Simulation summary

With PBEsol, we obtain for tetragonal Cu₂NF [P-4m2] (remark: without LO-TO splitting) a highest optical phonon frequency at Γ of 675 1/cm.
With PET-OMat-S+D3(BJ) (machine-learned potential), we obtain for trigonal In₂Zn₃S₆ [P3m1] a mean atomic volume of 21 Å³ per atom. Experiment gives it a volume of 22.29 Å³/atom (diffraction).
With PBEsol, we obtain for phenacite-type Ge₃N₄ (started as P63) an energy per atom referenced to the P63/m structure of 0.00 meV atom⁻¹.
With revTPSS, we obtain for monoclinic ScInCu₂O₄ [P2/m] a calculated electronic band gap of 1.4 eV.
With MACE-MPA-0 (machine-learned potential), we obtain for Ti4CN3 [P-3m1] a Voigt–Reuss–Hill shear modulus of 159.5 GPa, a Hill Young's modulus EH of 400.3 GPa, an elastic stiffness constant C11 of 521.7 GPa, an elastic stiffness constant C12 of 141.9 GPa, an elastic stiffness constant C13 of 145.6 GPa and an elastic stiffness constant C33 of 542.3 GPa.
With r²SCAN, we obtain for tetragonal VTiO₄ [I-4m2] (started as F222) a total magnetic moment per atom of 0.2 μB per atom.
Calculations on monoclinic NbTaZrN₃ [C2/c] (+0.5% uniaxial strain along [001]) with PBEsol yield a N(E) within ~0.4 eV of EF of 0.348 states/eV per atom.
Calculations on tetragonal In₃P₂Sb [I-4m2] with MS2 (remark: doubtful: the gap is so narrow that the bands may be inverted) yield a harmonic average of the effective mass of holes over crystal directions of 0.076 mₑ.
Calculations on monoclinic Al₃GaIn₂As₆ [Cm] with HSE06@PBE yield a calculated electronic band gap of 1.2 eV.
With PET-MAD-S 1.6 (machine-learned potential), we obtain for Zr2Si [I4/mcm] (+1.5% biaxial strain in the (001) plane) an E_strained − E_unstrained of 6.346 meV atom⁻¹ and a mean biaxial stress (tension positive) of 3.408 GPa.
Calculations on orthorhombic Au₈S [Immm] (started as Imm2) with PET-OMAD-S (machine-learned potential) yield a formation energy per atom of 0.2 eV/atom.
Calculations on monoclinic CoPtRu₂Si₄ [Pm] with MACE-MPA-0 (machine-learned potential) (remark: without LO-TO splitting) yield a highest optical phonon frequency at Γ of 411 1/cm.
With LDA, we obtain for tetragonal TiPbO₃ (+2.4% biaxial strain in the (001) plane, other dimensions held) an E_strained − E_unstrained of 17.17 meV atom⁻¹ and a mean biaxial stress (tension positive) of 8.872 GPa.
Calculations on cubic HfSiO₄ [F-43m] with HSE06 yield a calculated electronic band gap of 7.3 eV. In the lab, HfSiO4 (amorphous) shows a band gap of 6.0 eV.
Calculations on Ga4Al2P5As [Pmm2] (-1.5% uniaxial strain along [010]) with r²SCAN yield an electron effective mass m* of 0.39 mₑ.
With SevenNet-l3i5 (machine-learned potential), we obtain for orthorhombic Cu₃Pd₃CoMn [Pmm2] a formation energy per atom of -0.1 eV/atom.